Calculated properties

| formula | space group | functional | result | experiment |
|---|---|---|---|---|
| MnH2P3O10·2H2O | P2/c | r2SCAN+U+rVV10 | ⟨q_Bader⟩(Mn) 1.98 e; ⟨q_Bader⟩(H) 0.66 e; ⟨q_Bader⟩(P) 3.89 e; ⟨q_Bader⟩(O) -1.47 e | - |
| Rb2Se3 | Cmc2_1 | r2SCAN+rVV10 | c-axis hole mass m_h,c 1.6 m_e; hole effective mass along the a axis 2.0 m_e; m*_h,b 9.1 m_e | - |
| Rb2Na4Be2O5 | P4_2/mnm | DFT-r2SCAN | formation energy per atom -1.89 eV per atom | - |
| CrZrSe4 | P2/m | r2SCAN+rVV10 | K_0 40 GPa | - |
| CrSn(BO3)2 | P-1 | r2SCAN+U | m_e* at 15° from a 0.58 m_e; effective electron mass along a direction 13° from [010] 0.61 m_e; effective electron mass at 5° to the ab-plane normal 1.2 m_e | - |
| Li2UPuN4 | I-4m2 | DFT-r2SCAN | volume 13.2 Å³ per atom | - |
| Ni3VO4(AsO4) | C2/m | r2SCAN+U | c-axis hole mass m_h,c 2.6 m_e; m*_h,b 4.1 m_e; hole effective mass along the a axis 42 m_e | - |
| Pd2Ag5Al | Pbam | DFT-r2SCAN | ⟨q_Bader⟩(Pd) -0.71 e; ⟨q_Bader⟩(Ag) -0.04 e; ⟨q_Bader⟩(Al) 1.59 e | - |
| Ta2FeCo | Amm2 | DFT-r2SCAN | mean ε2 over 800–2500 nm (interband only, no Drude term) 38 | - |
| HfPd8Zn2 | C2/m | DFT-r2SCAN | ε″ (interband, 0.5 eV) 71; ε″ (interband, 0.75 eV) 49; ε″ (interband, 1 eV) 41; ε″ (interband, 1.25 eV) 37; ε″ (interband, 1.5 eV) 30; ε″ (interband, 2 eV) 22 | - |
| CoPO4 | P2_1/c | DFT-HSE06 | max. abs. magnetic moment per Co atom (within atomic spheres) 2.97 μ_B; max. abs. magnetic moment per O atom (within atomic spheres) 0.14 μ_B | CoPO4 (Pnma): ordered moment = 3.1 μB (for Co, neutron powder diffraction) |
| CsRbTiO3 | C2/c | DFT-r2SCAN | n-type DOS effective mass 14 m_e; effective DOS N_c (T = 300 K) 1.3e+21 cm⁻³; energy separation between the two lowest conduction bands 0.03 eV; effective mass of holes 2.1 m_e; density of states effective mass of holes 4.8 m_e; effective density of states in the valence band at 300 K 2.6e+20 cm⁻³ | - |